Computed values

KAuSe (P-6m2, no. 187) / r2SCAN+rVV10 / atomic volume 27 Å^3/atom; vs observed: KAuSe (Cmcm): volume = 29.27 Å³/atom (diffraction)
AgBiS2 (R-3m) / r2SCANh / theoretical E_g 1.2 eV; vs observed: AgBiS2 (alloy, Fm-3m): band gap = 0.79 eV (photothermal deflection spectroscopy)
bismuth(III) fluoride (BiF3) (R-3c, no. 167) / HSE06 / theoretical minimum direct band gap 5.22 eV
calcium tantalum oxynitride (CaTaO2N) (P-1, no. 2) / HSE06 / magnetic moment 0.0 Bohr magnetons per atom
LiCuAsO4 (Imma, no. 74) / the learned potential PET-MAD, at its own relaxed structure and not DFT's / volume V after geometry optimisation with a machine-learned force field 9.71 Å^3/atom / MLIP formation energy (MLIP-relaxed structures) -1.378 eV per atom / energy relative to competing phases from a machine-learning potential at its own optimized geometries 55 meV/atom
Hf5Ni8Ga3 (Pm-3m, no. 221) / PBE / atomic volume 15 Å^3/atom
TaNbRe2 (Fm-3m), no spin / r2SCAN / ΔH_f -0.4 eV per atom
NiMn5Ga2O12 (P-1, no. 2) / r2SCAN / largest atomic magnetic moment 4.19 Bohr magnetons / μ_0M 0.42 T / E(lowest non-FM order) − E(FM) -41.1 meV per magnetic atom
Li8Sb2O9 (P-1, no. 2) / r2SCAN / atomic volume 10 Å^3/atom
TaVC (Pca21) / r2SCAN / K_0 266 GPa
TlCu2IBr2 (Cmcm, no. 63) / r2SCAN / ΔH_f -0.5 eV per atom
silver thioaluminate (AgAlS2) (P3m1, no. 156) / r2SCAN+rVV10 / shear modulus G 33 GPa / elastic modulus (E) 89 GPa
ThPtSi (P63/mmc, no. 194) / r2SCAN / ΔH_f -1.2 eV per atom
Ca2FePt7P3 (I-4m2, no. 119) / r2SCAN / largest atomic magnetic moment 3.66 Bohr magnetons / μ_0M 0.00 T / magnitude of the spin polarization at the Fermi level 0.0 % / E(lowest non-FM order) − E(FM) -26 meV per magnetic atom
YIn3Cl6 (R-3, no. 148) / r2SCAN+rVV10 / density 3.37 g/cc / ΔE vs. competing phases 61 meV/atom / crystal binding energy relative to isolated atoms 3.66 eV per atom
sodium monosulfide (Na2S) (Pnma, no. 62) / HSE06 / theoretical E_g 3.2 eV